crystal & symmetry & system & functional & cell volume per atom [Å³/atom] & measured \\
\hline
Pt$_4$GeSi & P$\bar{6}$m2, hexagonal & - & DFT-PBE & 15.6 & - \\
InGa$_2$As$_2$Sb & Imm2, orthorhombic & - & PET-OMat-S (machine-learned potential) & 27.7 & - \\
RbYOSe & Pmm2, orthorhombic & - & DFT-PBE & 30.8 & - \\
calcium cadmium mercury sulfide CaCdHg$_6$S$_8$ & P$\bar{4}$2m, tetragonal & under 2 GPa pressure & DFT-PBEsol & 24.8 & - \\
intermetallic Co$_4$Mn$_3$Al & Im$\bar{3}$m, cubic & - & DFT-PBEsol & 11.1 & - \\
GeBi$_2$Sb$_2$Te$_7$ & P$\bar{3}$m1, trigonal & (0001)-plane biaxial strain: +3% & DFT (LDA) & 32.0 & - \\
Ga2PAs & Cm & -1% biaxial strain in the (100) plane & DFT-r2SCAN & 21.1 & - \\
intermetallic NiCuZn$_2$ & Pmmm, orthorhombic & (010)-plane biaxial strain: -2.4% & PET-OMat-S (machine-learned potential) & 12.3 & - \\
half-Heusler MnPtSb & - & - & DFT-PBE & 20.1 & volume = 19.96 Å³/atom (diffraction) \\
InI3 & P21/c & +3% biaxial strain in the (001) plane & PET-MAD-S 1.6+D3(BJ) (machine-learned potential) & 44.2 & - \\
ZnAl$_2$O$_4$ spinel & Fd$\bar{3}$m, cubic & (001)-plane biaxial strain: -3% & rigid-ion Morse (force field) & 9.1 & unstrained ZnAl2O4 (Fd-3m): volume = 9.44 Å³/atom (diffraction) \\
Zn$_2$Cd$_4$SeTe$_5$ & Pmm2, orthorhombic & - & PET-MAD-S 1.6 (machine-learned potential) & 31.8 & - \\
hcp Re & P63/mmc & +1.5% biaxial strain in the (0001) plane & DFT (LDA) & 14.6 & unstrained Re (P63/mmc): volume = 14.71 Å³/atom (diffraction) \\
tantalum vanadium nitride TaVN$_2$ & P3m1, trigonal & - & DFT-PBE & 11.9 & - \\
Pt$_6$GeSi$_2$ & P$\bar{6}$, hexagonal & - & PET-OMat-S (machine-learned potential) & 15.2 & - \\
intermetallic TaAl$_5$ & P6$_3$22, hexagonal & - & PET-OMat-S (machine-learned potential) & 16.3 & - \\